{"formula": "cubic InBr", "sg": "Fm-3m", "xc": "HSE06", "calculated energy gap [eV]": 1.8, "experimental value": "InBr (Cmcm): band gap = 2.13 eV (single crystal, 2 K, wavelength-modulated absorption)"}
{"formula": "monoclinic Fe3O4", "sg": "P21/m", "xc": "r2SCAN+U", "calculated energy gap [eV]": 0.8}
{"formula": "hexagonal RbAlF4", "sg": "P6222", "xc": "GGA-PBE", "calculated energy gap [eV]": 6.8}
{"formula": "LiMn4As3", "sg": "I-4m2", "xc": "r²SCAN", "calculated energy gap [eV]": 0.5}
{"formula": "orthorhombic Cs2PtAs2", "sg": "Cmcm", "xc": "HSEsol", "calculated energy gap [eV]": 1.7}
{"formula": "rhombohedral Na4SrP2", "sg": "R-3m", "xc": "HSE06", "calculated energy gap [eV]": 1.5}
{"formula": "orthorhombic LiClO4", "sg": "Cmcm", "xc": "HSE06", "calculated energy gap [eV]": 7.9}
{"formula": "orthorhombic Cs2GeO3", "sg": "Cmcm", "xc": "r2SCAN+U", "calculated energy gap [eV]": 3.6}
{"formula": "orthorhombic Rb2CuInCl6", "sg": "Cmcm", "xc": "HSE06", "calculated energy gap [eV]": 0.5}
{"formula": "cubic RbBaCoH6", "sg": "F-43m", "xc": "r²SCAN", "calculated energy gap [eV]": 2.3}
{"formula": "tetragonal Cd3ZnSe4", "sg": "I-42m", "xc": "DD-r2SCANH with spin-orbit coupling", "calculated energy gap [eV]": 1.9}
{"formula": "Sr3(AsO4)2", "sg": "R-3m", "xc": "HSE06", "calculated energy gap [eV]": 6.2}